Calculated properties

Formula  Symmetry  Functional  Atomic volume [Å³ per atom]  expt.
Er2FeSi2  C2/m, No. 12  r2SCAN  18.7  volume 18.53 Å³/atom (diffraction)
ZrAs2O7  P212121, No. 19  r2SCAN  16.6  -